First-principles data

compound, space group, expt., functional, volume [Å³/atom]
ordered Hf0.5Ti0.5Zn2, F-43m, -, r²SCAN, 15.5
YNiPuO6, P-31c, -, r²SCAN+U, 13.0
TiRh2Si, I4/mmm, -, r²SCAN, 13.6
NbAuK2Se4, Fddd, -, r²SCAN+rVV10, 29.3
Ag5Bi, Cmmm, -, r²SCAN, 19.4
Mg2K2O3, P21/c, -, r²SCAN, 15.0
PaLi3S4, P2/c, -, r²SCAN, 19.4
gray arsenic, R-3m, volume 21.53 Å³/atom (diffraction), r²SCAN+rVV10, 21.9
Pt5TiMg4, P4/mmm, -, r²SCAN, 15.5
PdBa2, I41/amd, -, r²SCAN, 46.1
In6Pt5Sr3, Pmmn, -, r²SCAN, 22.5
Ag2YSbSe4, P2/m, -, r²SCAN, 24.0